YbP (Fm-3m): theory against experiment

Volume: lab: 21.39 Å³/atom (diffraction) | calculated: LAK 22.63 Å³/atom; RPBE 22.98 Å³/atom; PBE 22.13 Å³/atom; HSE06+D3 20.52 Å³/atom; LDA 20.24 Å³/atom; r2SCAN 22.03 Å³/atom; BEEF-vdW 22.79 Å³/atom; AM05 21 Å³/atom; r2SCAN+D4 21.81 Å³/atom; PBE0 22.28 Å³/atom; revPBE+D3 20.75 Å³/atom; B3LYP 22.53 Å³/atom; PBEsol 20.98 Å³/atom; HSE06 22.29 Å³/atom
C11: lab: 270.3 GPa (NaCl structure, single crystal, Brillouin scattering) | calculated: rVV10 168 GPa; OFR2 192 GPa; vdW-DF3-opt2 183 GPa; PBEsol 191 GPa; vdW-DF2 137 GPa; AM05 189 GPa; vdW-DF-cx 189 GPa; revPBE 151 GPa; PBE 165 GPa; revPBE+D3 205 GPa; PBE+D3 193 GPa; BEEF-vdW 153 GPa; LDA 209 GPa; BLYP 137 GPa
C44: lab: 62 GPa (NaCl structure, single crystal, Brillouin scattering) | calculated: vdW-DF2 24.9 GPa; LDA 27.6 GPa; vdW-DF3-opt2 25.5 GPa; PBE 25 GPa; revPBE 24.1 GPa; PBEsol 26.2 GPa; vdW-DF-cx 25.5 GPa; r2SCAN+D4 23.5 GPa; AM05 25.8 GPa; BEEF-vdW 22.9 GPa; OFR2 28.5 GPa; rev-vdW-DF2 25.3 GPa; revPBE+D3 25.2 GPa; PBE+D3 25.6 GPa
Density: lab: 7.907 g/cm³ (X-ray) | calculated: r2SCAN 7.69 g/cm³